Calculated properties

## CoGe2 (cobalt digermanide) (Cmce)
DFT (LDA) results
average DOS within approximately ±0.4 eV of the Fermi level: 0.420 states/eV per atom

## BeO (Fm-3m)
GW (G0W0@PBE) results
theoretical minimum direct band gap: 11.20 eV
lab value: BeO (wurtzite, P63mc): band gap 10.6 eV

## ordered NbS1.5Se0.5 (P3m1)
PET-OMAD-S (machine-learned potential) results
remark: doubtful: it includes the strain energy of another functional's geometry
E_rel (reference: P-6m2 ordering, 15% unlike pairs): -3.508 meV/atom

## ordered MoS1.5Se0.5, 2D sheet, keeping the Ge2S3Se lattice
DFT-PBEsol results
average DOS within approximately ±0.2 eV of the Fermi level: 0.396 states/eV per atom